Computed values

CsCl-type ruthenium monosilicide, under uniaxial strain of -2% in the [110] direction by PBE => theoretical energy gap 0.0 eV [expt.: unstrained RuSi (P213): band gap 0.26 eV (electrical transport)]
MnNiP [P-62m] by RPBE => theoretical energy gap 0.0 eV
Pt3 Se4 Te2 [P3m1, trigonal], biaxially strained by -2% in the (0001) plane by r²SCAN+rVV10 => theoretical energy gap 0.0 eV
DyAl₂ (dysprosium dialuminide) [Fd3̄m, cubic] by PBE (remark: not the ground state) => theoretical energy gap 0.0 eV
AgCuO [Cmme], +2% uniaxial strain along [001] by GW (G₀W₀@LDA) (remark: doubtful: the step to a band edge, which was taken from another method's bands, may not hold here) => theoretical energy gap 0.9 eV
ordered Hf₀.₅Zr₀.₅O₂ [P4̄m2, tetragonal], biaxially strained by -1.6% in the (001) plane by HSE06@PBE => theoretical energy gap 6.4 eV
Cu2 Hg1 [P3̄m1, trigonal] by LAK => theoretical energy gap 0.0 eV
ordered PbZr₀.₅Ti₀.₅O₃ [Pmm2, orthorhombic], biaxially strained by +1% in the (010) plane by PBE => theoretical energy gap 2.3 eV
Co4 Cr1 Ti1 [F4̄3m, cubic], biaxially strained by -1.5% in the (001) plane by PBEsol => theoretical energy gap 0.0 eV
Mo1 Nb1 Si6 W1 [Imm2, orthorhombic], at 4 gigapascals by PBE => theoretical energy gap 0.0 eV
LiBO2 [P21/c] by PBEsol => theoretical energy gap 5.5 eV [expt.: optical gap 7.56 eV (vacuum-UV transmission cutoff)]
4H-carborundum, under biaxial strain of +2.4% in the (0001) plane, other dimensions fixed by GW (G₀W₀@PBE) => theoretical energy gap 3.0 eV [expt.: unstrained SiC (4H, P63mc): band gap 3.25 eV (indirect)]
ferroelectric lithium metaniobate, under uniaxial strain of -3% in the [11̄00] direction by HSE06@PBE => theoretical energy gap 5.5 eV [expt.: unstrained LiNbO3 (R3c): optical gap 3.8 eV (optical absorption)]
YScGaN3 [P3m1], -1% biaxial strain in the (0001) plane by HSE06 => theoretical energy gap 1.9 eV
ordered W₀.₅Mo₀.₅Si₂ [P2, monoclinic], biaxially strained by -0.8% in the (010) plane by PBEsol => theoretical energy gap 0.0 eV
C3 N4 Ti7 [I4mm, tetragonal], at 3 gigapascals by PBEsol => theoretical energy gap 0.0 eV